compound & space group & system & theory & remark & calculated E_g^dir [eV] & experimental value \\
\hline
cubic O4 Sc2 Zn1 & Fd-3m & - & HSE & - & 4.876 & - \\
tetragonal Mg1 O2 Sn1 & P4mm & - & PBE0@PBE & - & 3.448 & - \\
rhombohedral As1 Na1 S2 & R-3m & at 4.5 GPa & GW (G₀W₀@PBE) & - & 2.260 & As1 Na1 S2 (P21/c) at ambient pressure: band gap 2.23 eV \\
tetragonal ordered Zr0.5Hf0.5O2 & P4/mmm & at 15 GPa & GW (G₀W₀@LDA) & - & 5.231 & - \\
KNbCl6 & F-43m & +0.8% biaxial strain in the (001) plane & PBE+D3(BJ) & - & 2.061 & - \\
orthorhombic Bi1 K1 O6 Sn2 & Amm2 & at 8 GPa & PBE0@PBE & - & 5.473 & - \\
tetragonal O3 Sr1 Ti1 & I4/mcm & cell parameters taken from SrHfO3 & r²SCAN & - & 1.876 & unstrained O3 Sr1 Ti1 (perovskite, I4/mcm): band gap 3.26 eV (single crystal, 3 K, optical absorption) \\
rhombohedral ordered Si0.5Sn0.5 & R-3m & - & HSE06@PBE & - & 0.823 & - \\
cubic ordered Ba0.875Ca0.125ZrO3 & Pm-3m & - & HSE06@PBE & - & 5.006 & - \\
cubic Ca1 Mo1 O6 Sr2 & Fm-3m & at 4.5 GPa & PBE0@PBE & - & 4.667 & Ca1 Mo1 O6 Sr2 (P21/c) at ambient pressure: optical gap 2.7 eV (at room temperature, from the onset of optical absorption) \\
wurtzite AlSb & - & (0001) plane strained biaxially by +2.4% & GW (G₀W₀@PBE) & - & 1.014 & unstrained AlSb (zincblende, F-43m): smallest direct gap 2.2 eV (300 K) \\
monoclinic O2 Si1 & C2/c & (010) plane strained biaxially by -1.6% & AM05 & - & 5.846 & unstrained O2 Si1 (P42/mnm): optical gap 8.75 eV (single crystal, 290 K, optical absorption threshold) \\
trigonal ordered In0.5Ga0.5N & P3m1 & - & HSE06@PBE & - & 1.076 & In0.5Ga0.5N (alloy, wurtzite, P63mc): band gap 1.75 eV (film, 295 K, optical absorption) \\
monoclinic Pt1 S4 Zr1 & P2/m & (100) plane strained biaxially by -4.5% & GW (G₀W₀@PBE) & doubtful: the step to a band edge, which was taken from another method's bands, may not hold here & 1.257 & - \\
SrCaAsI & Pmm2 & - & r²SCAN & - & 1.434 & - \\
rhombohedral ordered Sr0.5Ca0.5S0.5Te0.5 & R3m & -1% strain applied along the [0001] axis & GGA-PBE & - & 2.351 & - \\
Bi3 Sb1 Te6 & - & nanosheet, in-plane ε_xx = ε_yy = +1.5% & PBE+D3(BJ) & - & 1.055 & - \\
BaCaGa4O8 & Imm2 & - & HSE06@PBE & - & 4.907 & - \\
monoclinic ordered In0.25Ga0.25Al0.5As0.25Sb0.75 & Pm & - & GGA-PBE & doubtful: the gap is so narrow that the bands may be crossed or inverted & 0.049 & - \\
In1 P1 & - & under +3.6% shear between [110] and [001] & HSE03 & - & 1.173 & unstrained In1 P1 (cubic (-43m), F-43m): band gap 1.35 eV \\
trigonal Cd3 S2 Te1 & P3m1 & (0001) plane strained biaxially by -3% & r²SCAN & doubtful: the gap is so narrow that the bands may be crossed or inverted & 0.127 & - \\
Al7Te10 & R32 & +0.5% biaxial strain in the (10-10) plane & HSE06@PBE & - & 2.212 & - \\
hexagonal Al1 In1 O5 Zn2 & P63/mmc & - & GGA-PBEsol & - & 1.607 & - \\
pyrite-type TiO2 & - & - & GW (G₀W₀@PBE) & - & 2.931 & TiO2 (anatase, I41/amd): smallest direct gap 3.98 eV (experiment quoted from earlier work) \\
tetragonal ordered InSb0.5P0.5 & P-4m2 & cell parameters taken from In2AsP & r²SCAN0+D4 & - & 1.451 & - \\
tetragonal Al1 Ga2 Sb3 & I-4m2 & - & HSE06@PBE & - & 1.029 & - \\
α-ScHO2 & Pnma & - & GGA-PBEsol & - & 4.604 & - \\
trigonal Be5 Cd3 Hg3 S12 Zn1 & P31m & - & DFT-LDA & - & 0.683 & - \\
monoclinic Hf1 Pt1 S2 Se2 & Pm & - & GW (G₀W₀@PBE) & - & 1.397 & - \\
tetragonal Se3 W1 & P-421m & - & HSE06@PBE & - & 1.763 & - \\
Bi1 Sb1 Te3 & - & nanosheet, in-plane ε_xx = ε_yy = +6% & GGA-PBE & - & 0.839 & - \\
tetragonal ordered W0.5Mo0.5O3 & P4cc & - & HSE06@PBE & - & 2.429 & - \\